Volume, by material and method

C4H11B10ClNO3Re (P1): experiment: 11.08 Å³/atom (110 K, diffraction) | calculated: r²SCAN+rVV10 10.65 Å³/atom
rock-salt HoSe (Fm-3m): experiment: 22.74 Å³/atom (diffraction); 22.91 Å³/atom (diffraction) | calculated: DFT-PBE 23.47 Å³/atom; r²SCAN+rVV10 23.01 Å³/atom; DFT-r2SCAN 23.14 Å³/atom
C5H4NI (Fdd2): experiment: 13.40 Å³/atom (143 K, diffraction) | calculated: r²SCAN+rVV10 12.72 Å³/atom
Rb3Nb2AsSe11 (Cc): experiment: 29.12 Å³/atom (diffraction) | calculated: DFT-PBEsol 28.72 Å³/atom; DFT-PBE 31.91 Å³/atom; DFT (LDA) 26.82 Å³/atom; DFT-r2SCAN 30.54 Å³/atom; optB88-vdW 29.41 Å³/atom; LAK 31.19 Å³/atom; PBE0 31.27 Å³/atom; DFT-HSE06 30.9 Å³/atom